ordered Cd0.2Zn0.8S0.6Te0.4 (R3m, rhombohedral) by PET-OMAD-S (machine-learned potential) -> E_form -0.57 eV per atom
PbHf3C (Cmcm, orthorhombic) by LDA (remark: doubtful: it includes the strain energy of another functional's geometry) -> E_form -0.56 eV per atom
Ga2Zr (P6/mmm, hexagonal) by rSCAN -> V/N 17.6 Å³/atom [experimental value: Ga2Zr (Cmmm): volume = 17.69 Å³/atom (diffraction)]
In3NAsSb (P3m1, trigonal), +1% axial strain along [1-100] at fixed cross-section by r2SCAN (remark: doubtful) -> total EPC strength λ 0.338, electronic mean free path ℓ at 300 K 6.615 nm
ordered Na0.5Li0.5Se (P-6m2, hexagonal) by LDA -> lowest zone-center optical phonon frequency (negative if imaginary) 76.01 cm^-1
AgRbBr2 (R-3m, rhombohedral) by r2SCAN+SOC -> E_form -1.27 eV per atom
TaLaSr2O6 (R-3, rhombohedral) by PBEsol (remark: without LO-TO splitting) -> ω_max(Γ) 765 cm^-1
LaHTe2 (P21/m) by PBEsol+D3(BJ) -> calculated lowest direct bandgap 1.298 eV
MgNi2AuN (P4/mmm) by r2SCAN+SOC -> D(E) averaged from about 0.4 eV below to about 0.4 eV above E_F 0.603 states/eV per atom
ZnCo2ScGe2 (P-3m1, trigonal) by vdW-DF2 -> E_form -0.24 eV per atom
Mg3BeTe3S (Cm, monoclinic) by PET-OMat-S (machine-learned potential) -> lowest zone-center optical phonon frequency (negative if imaginary) 66.46 cm^-1
BGaAlP3 (P3m1) by r2SCAN -> harmonic mean of the directional hole effective masses 0.294 m_e
dicobalt boride (I4/mcm, tetragonal), (001) plane strained biaxially by -0.8% by r2SCAN -> V/N 8.5 Å³/atom [experimental value: unstrained Co2B (I4/mcm): volume = 8.85 Å³/atom (diffraction)]
Mo2CSi (P63/mmc, hexagonal) by HSE12 -> D(E) averaged from about 0.2 eV below to about 0.2 eV above E_F 0.410 states/eV per atom
HgPb3Te4 (Pm, monoclinic) by r2SCAN -> calculated lowest direct bandgap 1.073 eV
D019 SnFe3 (P63/mmc, hexagonal), under uniaxial strain of -0.5% in the [1-100] direction by PET-OMat-S (machine-learned potential) -> lowest zone-center optical phonon frequency (negative if imaginary) 107.8 cm^-1
PdPtS2 (Pmmm) by HSE06 (remark: doubtful: it includes the strain energy of another functional's geometry) -> E_form -0.60 eV per atom
hexagonal cadmium selenide, (10-10) plane strained biaxially by -2% by PBEsol -> lowest zone-center optical phonon frequency (negative if imaginary) 29.80 cm^-1
Cu3Pd4 (R3, rhombohedral) by EAM (force field) -> lowest zone-center optical phonon frequency (negative if imaginary) 110.3 cm^-1
HfCaN2 (P4/nmm, tetragonal) by PBEsol -> lowest zone-center optical phonon frequency (negative if imaginary) -33.19 cm^-1, mean clamped-ion dielectric constant 6.770, long-wavelength index of refraction (isotropic average) 2.602
Au3Ta (P-6m2, hexagonal) by MS2 -> calculated electronic band gap 0.00 eV
AlTiMg2 (P4/mmm, tetragonal) by HSE06 -> V/N 18.3 Å³/atom
cubic boron arsenide, sheared by +2.25% between the [110] and [001] axes by r2SCAN+rVV10 -> calculated lowest direct bandgap 3.143 eV [experimental value: unstrained BAs (zinc blende, F-43m): smallest direct gap = 4.12 eV (300 K, spectroscopic ellipsometry)]
ordered In0.5Ga0.5Te (P3m1, trigonal), (0001) plane strained biaxially by +1.2% by PET-OMat-S+D3(BJ) (machine-learned potential) -> ΔE vs. the undeformed cell 2.047 meV atom⁻¹, mean in-plane stress (negative in compression) 0.823 GPa